Simulation summary

| Compound | Symmetry | System | Functional | Remark | Result | experiment |
|---|---|---|---|---|---|---|
| CaMgSe2 | P-4m2 | - | GGA-PBEsol | - | max. Γ phonon freq. (computed cell) 278.9 1/cm; ΔE$_{mix}$ vs. F-43m MgSe and F-43m CaSe 28.66 meV per atom | - |
| beryllium zinc sulfide (BeZnS$_{2}$) | I-42d | - | SG4 | - | mean atomic volume 16 Å³ per atom | - |
| Ba$_{2}$O$_{6}$TeZn | Fm-3m | - | GGA-PBEsol | - | max. Γ phonon freq. (computed cell) 679.7 1/cm | - |
| Hg$_{4}$Pb$_{2}$S$_{3}$Se$_{3}$ | P1 | +2% biaxial strain parallel to (001) | PET-OMAD-S (machine-learned potential) | - | E$_{strained}$ − E$_{unstrained}$ 0.763 meV per atom; average in-plane normal stress (+ tensile, − compressive) 0.198 GPa | - |
| strontium scandium antimonide (SrScSb) | P4/nmm | - | GAM | - | formation energy per atom -0.4 eV per atom | - |
| Sc2InAl2N5 | R3m | - | SevenNet-0+D3(BJ) (machine-learned potential) | - | mean atomic volume 10 Å³ per atom | - |
| Mg$_{2}$S$_{3}$Se$_{3}$Zn$_{4}$ | P2/m | - | EV93 | doubtful: the gap is so narrow that the bands may be inverted | electron effective mass 0.25 m_e | - |
| strontium tin selenide (SrSn$_{4}$Se$_{5}$) | Immm | -3% [010] uniaxial strain, lateral dimensions fixed | r²SCAN | - | lowest optical phonon frequency at Γ (imaginary shown as negative) -35.53 1/cm | - |
| AlAsB$_{2}$P$_{2}$ | I-4m2 | -1% biaxial strain parallel to (001) | r2SCAN-L | - | E$_{strained}$ − E$_{unstrained}$ 2.460 meV per atom; average in-plane normal stress (+ tensile, − compressive) -2.520 GPa | - |
| CaNiCu2 | R3m | - | GGA-PBEsol | - | lowest optical phonon frequency at Γ (imaginary shown as negative) 91.55 1/cm; phonon-limited basal-plane resistivity at 300 K 4.710 μΩ·cm; ρ$_{c}$ (phonon-limited, 300 K) 15.85 μΩ·cm; λ$_{e}$-ph 0.174; electron mean free path λ (300 K) 19.88 nm | - |
| cesium silver fluoride (CsAgF$_{5}$) | C2/m | - | HSE | doubtful: it includes the strain energy of another functional's geometry | formation energy per atom -1.4 eV per atom | - |
| strontium iron niobium oxide (Sr$_{3}$FeNb$_{2}$O$_{9}$) | P-3m1 | - | GGA-PBEsol | - | magnetic moment 0.3 μB/atom | - |
| barium strontium tungsten oxide (Ba$_{2}$SrW$_{2}$O$_{9}$) | R-3m | shear strain of +3.38% between the [1-100] and [0001] directions | PET-OMat-S (machine-learned potential) | - | E$_{strained}$ − E$_{unstrained}$ 2.613 meV per atom; shear component of the stress tensor 1.727 GPa | - |
| calcium magnesium copper arsenide (Ca$_{3}$Mg$_{2}$Cu$_{2}$As$_{4}$) | P-3m1 | - | vdW-DF3-opt1 | - | formation energy per atom -0.9 eV per atom | - |
| gold difluoride | Cmce | +2% [001] uniaxial strain | r2SCAN+D3(BJ) | - | density of states N(E) averaged over approximately E$_{F}$ ± 0.2 eV 0.445 states/eV per atom; E$_{strained}$ − E$_{unstrained}$ 0.361 meV per atom; uniaxial stress (tension positive) 0.398 GPa | - |
| CCsFO$_{3}$Pb | P-6m2 | +1.5% biaxial strain parallel to (0001) | LMBJ | - | theoretical energy gap 5.5 eV | unstrained CCsFO3Pb (P-6m2): band gap 4.15 eV |
| indium bismuth nitride (In$_{4}$Bi$_{3}$N) | P-43m | - | DFT-LDA | doubtful: the cell and its end members may not have kept one structure | ΔE$_{mix}$ vs. F-43m InN and F-43m InBi 201.6 meV per atom | - |
| scandium gallium oxide (ScGaO$_{3}$) | C2/m | - | DD-r2SCANH | - | theoretical lowest direct bandgap 5.065 eV | - |
| strontium cadmium oxide (Sr$_{2}$CdO$_{3}$) | I4/mmm | - | AM05 | - | mean atomic volume 16 Å³ per atom | - |
| ordered Pd$_{2}$Ge$_{0.5}$Si$_{0.5}$ | P4/mmm | - | HSE | - | polycrystalline shear modulus in the Voigt-Reuss-Hill approximation 41.04 GPa; E$_{Hill}$ 113.5 GPa; second-order elastic constant C$_{11}$ 204.1 GPa; second-order elastic constant C$_{12}$ 178.0 GPa; second-order elastic constant C$_{13}$ 116.1 GPa; second-order elastic constant C$_{33}$ 225.8 GPa | - |
| cubic zinc telluride | - | - | GGA-PBEsol | - | max. Γ phonon freq. (computed cell) 181.1 1/cm | - |
| zirconium titanium vanadium nitride (ZrTi$_{2}$VN$_{4}$) | R3m | - | GGA-PBEsol | - | second-order elastic constant C$_{33}$ 496.8 GPa; second-order elastic constant C$_{44}$ 217.1 GPa; polycrystalline Poisson's ratio ν (Hill average) 0.248; longitudinal wave velocity of the polycrystalline aggregate 9.203 km s⁻¹; transverse wave speed c$_{T}$ in a polycrystalline solid 5.325 km s⁻¹; Debye temperature Θ$_{D}$ from the average sound velocity 825.5 K | - |
| V$_{2}$Ru$_{3}$ intermetallic | I4/mmm | - | WC | - | density of states N(E) averaged over approximately E$_{F}$ ± 0.2 eV 0.835 states/eV per atom | - |
| Y2LuAlO6 | R-3 | - | SevenNet-l3i5+D3(BJ) (machine-learned potential) | - | second-order elastic constant C$_{44}$ 49.26 GPa; polycrystalline Poisson's ratio ν (Hill average) 0.296; longitudinal wave velocity of the polycrystalline aggregate 5.940 km s⁻¹; transverse wave speed c$_{T}$ in a polycrystalline solid 3.195 km s⁻¹; Debye temperature Θ$_{D}$ from the average sound velocity 463.2 K | - |
| As$_{3}$HgMgPSn$_{2}$ | P1 | - | r²SCAN | - | lattice parameter a 6.044 Å; unit-cell edge length b 6.087 Å; c 7.309 Å; density 5.462 g/cm3; average distance from each atom to its closest neighbor 2.570 Å; shortest Mg nearest-neighbour distance 2.542 Å | - |
| CuCa2B | R3m | - | SevenNet-l3i5 (machine-learned potential) | - | second-order elastic constant C$_{44}$ 4.32 GPa; polycrystalline Poisson's ratio ν (Hill average) 0.287 | - |
| YLaRu$_{2}$Sn$_{2}$ intermetallic | P4mm | - | PBEsol+DMFT | - | maximum dynamically screened moment of a d shell in the paramagnetic state 0.059 μ_B; largest instantaneous d-shell moment m$_{inst}$ 1.473 μ_B; quasiparticle mass enhancement factor m*/m$_{b}$ 1.068 | - |
| ordered Ge$_{0.375}$Si$_{0.625}$ | R3m | - | HSE12s | - | lowest optical phonon frequency at Γ (imaginary shown as negative) 66.24 1/cm | - |
| CuAl2-type CuIn2 | I4/mcm | - | PET-OMat-S (machine-learned potential) | - | lowest optical phonon frequency at Γ (imaginary shown as negative) 53.30 1/cm | - |
| Ag$_{2}$In intermetallic | Cm | - | r²SCAN | - | average of the 12 shortest interatomic distances from the In site 3.021 Å | - |
| LiTcF6 | Fm-3m | - | r²SCAN | - | lattice parameter a 7.717 Å; density 3.162 g/cm3; average distance from each atom to its closest neighbor 1.886 Å | - |
| Al$_{5}$As$_{2}$NPSb | Cm | - | HSE | - | formation energy per atom -0.5 eV per atom | - |